Simulation summary

Crystal, Symmetry, Case, expt., Functional, Remark, Theoretical energy gap [eV]
CuAgSi₄Sb₆, "Cm, no. 8", -, -, HSE06 hybrid DFT, -, 0.00
scandium oxide, "R3m, no. 160", -, "Sc2O3 (cubic, Ia-3): band gap = 6.0 eV", DFT (PBEsol), -, 2.91
W₂AlInO₈, "Cm, no. 8", -, -, HSE12s, -, 2.07
Ti₄InPbN₂, "P-6m2, no. 187", biaxially strained by -2.4% in the (0001) plane, -, r²SCAN-L, -, 0.00
V₄FeAl₂O, "P-3m1, no. 164", -, -, PBEsol+DMFT, -, 0.00
zircon lutetium orthovanadate, -, biaxially strained by +1.5% in the (001) plane, unstrained LuVO4 (I41/amd): band gap = 3.79 eV (normal-incidence reflectance maximum), HSE06 hybrid DFT, -, 4.58
Co₃Si, "Fm-3m, no. 225", lattice parameters set to Ru₃Si values, "unstrained Co3Si (phase not stated): band gap = 0 eV (metallic, no gap)", DFT (PBEsol), -, 0.00
carbon disulfide, "Pbcn, no. 60", -, -, optB88-vdW, -, 2.45
CaAuAs, "P4/nmm, no. 129", -, -, DFT (PBEsol), -, 0.00
BaAgAl2, R-3m, -, -, r2SCAN meta-GGA, -, 0.00
Zn3V2O8, R-3m, +1% biaxial strain in the (0001) plane, "unstrained Zn3V2O8 (Cmce): band gap = 2.96 eV (powder, UV-vis absorption edge with integrating sphere)", DFT (PBEsol), -, 2.68
HfPdAuAl, "F-43m, no. 216", -, -, SCAN, -, 0.00
GdCuSTe, "R-3m, no. 166", -, -, r2SCAN meta-GGA, -, 1.16
L12 PdCu₃, "Pm-3m, no. 221", uniaxial strain ε = +1.5% along [110], "unstrained PdCu3 (Fm-3m): band gap = 0 eV (a metal, no gap)", HSE06 hybrid DFT, -, 0.00
LaTiNi2Ge2, P-3m1, -, -, BEEF-vdW, -, 0.00
Co₂PtTiSi₂, "P-4m2, no. 115", -, -, rSCAN, -, 0.00
AgCu2, Cmcm, +4.5% shear strain between [100] and [010], -, HSE06 hybrid DFT, -, 0.00
MnV₄Co₂Pd, "I4/mmm, no. 139", lattice parameters set to MnFe₄Co₂Pd values, -, DFT (PBEsol), -, 0.00
Sr2Au4AgSn3, P-4m2, "+2% biaxial strain in the (001) plane, other dimensions held", -, HSE06 hybrid DFT, -, 0.00
GdCr₂Ge₂, "I4/mmm, no. 139", -, -, PBEsol+DMFT, 4f levels left out, 0.00
C2HCl5, Pnma, +2.4% uniaxial strain along [001], -, SCAN0, -, 7.20
HHgOF, "Pmn2₁, no. 31", lattice parameters set to HCdOF values, -, HSE06 hybrid DFT, -, 1.73
chalcopyrite CdGeAs2, I-42d, -, band gap = 0.57 eV, HSE06 hybrid DFT, -, 0.48
La₄Al₂O, "I4/mmm, no. 139", [110]–[001] shear strain: +2.4%, -, HISS, -, 0.00